Sn2Te5V2 (P-3m1); DFT-LDA; density of states within about 0.2 eV of the Fermi level: 0.812 states/eV per atom; spin polarisation near the Fermi level: 92.83 %; largest spin moment on one atom: 2.648 μB
Co3GeMoSi3 (R3), at 2 GPa; DFT (PBE); density of states within about 0.2 eV of the Fermi level: 0.765 states/eV per atom
B2 AlIr (Pm-3m), on the lattice of AlCu; DFT (PBEsol) (remark: doubtful); density of states within about 0.2 eV of the Fermi level: 0.238 states/eV per atom
AlC2CdHf4 (P-6m2), on the lattice of Ti4CdAlC2; DFT (PBE); density of states within about 0.2 eV of the Fermi level: 0.508 states/eV per atom
TiV2 (Fd-3m), -1.5% uniaxial strain along [111]; rev-vdW-DF2; density of states within about 0.2 eV of the Fermi level: 2.652 states/eV per atom
Fe5Co2Pt2Ni (P4/mmm), -2% uniaxial strain along [110]; DFT (PBEsol); density of states within about 0.2 eV of the Fermi level: 0.812 states/eV per atom; spin polarisation near the Fermi level: -52.64 %; largest spin moment on one atom: 2.725 μB; energy relative to the unstrained cell: 2.878 meV/atom; uniaxial stress, positive in tension: -3.640 GPa
NiAs-type CuSn; DFT (PBEsol); density of states within about 0.2 eV of the Fermi level: 0.309 states/eV per atom; mean Fermi velocity: 11.85 10⁵ m/s
alpha-Fe; DFT-LDA; density of states within about 0.2 eV of the Fermi level: 0.904 states/eV per atom; mean Fermi velocity: 4.212 10⁵ m/s; spin polarisation near the Fermi level: 45.49 %; largest spin moment on one atom: 2.202 μB [lab value: ordered moment 2.2 μB (for Fe, neutron scattering)]